Calculated properties

Tl2Cu2HfS4 (space group C2/m), (010) surface, 3.7 Å film by HSE06 -> calculated band gap 1.65 eV
Mg4Au3As (10-10) (space group R-3m, no. 166), t_film = 6.7 Å by HSE06 -> calculated band gap 0.00 eV
MgTiN2 (space group R-3m), (11-20) surface, 4.5 Å film by HISS -> calculated band gap 1.51 eV
AgPbSeF (space group P4/nmm), (100) surface, 8.2 Å film by vdW-DF3-opt2 -> calculated band gap 1.36 eV
LiNbIrAl (110) (space group F-43m, no. 216), t_film = 6.5 Å by r2SCAN+SOC -> calculated band gap 0.00 eV
MnGeO3 (space group C2/c), (001) surface, 5.2 Å film by HISS (remark: not the ground state) -> calculated band gap 3.86 eV
Pt6CuAgZn (space group Fmm2, no. 42) by HISS -> calculated band gap 0.00 eV
LaLu3Al4O12 (space group Im-3m, no. 229) by HSE06 -> calculated band gap 4.72 eV
ZrMo4, (100) film, film thickness ~7 Å, {210}-oriented with respect to the parent cubic axes, Nb in place of the outermost Mo by HSE12s+SOC -> calculated band gap 0.00 eV
CdZnS2 (space group Pna21) by vdW-DF2 -> calculated band gap 1.39 eV
BaLaTi2N5 (space group P4/mmm, no. 123) by r²SCAN -> calculated band gap 0.00 eV
SrP2 (001) (space group P2_1/c, no. 14), t_film = 11.9 Å by HSE06 (remark: doubtful: the run may have ended in a false, metastable or unconverged electronic or spin state) -> calculated band gap 0.00 eV; vs measured: bulk SrP2 (P21/c): band gap = 1.3 eV (UV-vis spectroscopy)
InGaSe2 (space group Pmma, no. 51), sheet, 1L by r2SCAN+D4 -> calculated band gap 2.04 eV
Nb2V3Al (space group P63/mmc), (10-10) surface, 12.7 Å film by HISS -> calculated band gap 0.00 eV
Y5PtS4 (100) (space group I4/mmm, no. 139), t_film = 3.9 Å by HSE06 -> calculated band gap 0.00 eV
Sr4O3 (space group P-43m, no. 215) by r²SCAN -> calculated band gap 0.62 eV
Ti4WGe3 (101) (space group I4/mcm, no. 140), t_film = 9.0 Å by HSE12s -> calculated band gap 0.00 eV
HgGeS (11-20) (space group P3m1, no. 156), t_film = 10.7 Å by HSE06 -> calculated band gap 1.41 eV
La2Pd2SiGe3 (space group Amm2, no. 38) by HSE06 -> calculated band gap 0.00 eV
hafnium germanate (110) (space group I4_1/amd, no. 141), t_film = 11.8 Å by HSE12s -> calculated band gap 5.67 eV
Hf2CN (100) (space group P4/nmm, no. 129), t_film = 4.8 Å by PBEsol -> calculated band gap 0.00 eV
MgZn4S3Te2 (space group R3m), (11-20) surface, 8.0 Å film by PBEsol -> calculated band gap 2.08 eV
Sc3SiSe2 (001) (space group Immm, no. 71), t_film = 11.5 Å by HSE06 -> calculated band gap 0.00 eV
SrAg2In5 (010) (space group Immm, no. 71), t_film = 12.2 Å by HSE06 -> calculated band gap 0.00 eV
Ca2HfO4 (100) (space group Pbam, no. 55), t_film = 5.7 Å by HISS -> calculated band gap 3.59 eV
In2Al3P4Sb (space group R3m, no. 160) by sX-LDA -> calculated band gap 0.78 eV
LiAg3Cl4 (100) (space group I-42m, no. 121), t_film = 8.7 Å by HISS+SOC -> calculated band gap 4.05 eV
Ba2Sr2PbGeS8 (space group Pm, no. 6) by M11 -> calculated band gap 6.74 eV
Zr6AlGa2N3 (space group C2/m, no. 12) by MS1 -> calculated band gap 0.00 eV
CsIF6 (space group R-3) by AM05 -> calculated band gap 4.06 eV
TaPt2Ni (100) (space group Pmmn, no. 59), t_film = 4.4 Å by HSEsol+SOC -> calculated band gap 0.00 eV
Ta3Nb2Au (110) (space group P4/mmm, no. 123), t_film = 9.4 Å by HSE06 -> calculated band gap 0.00 eV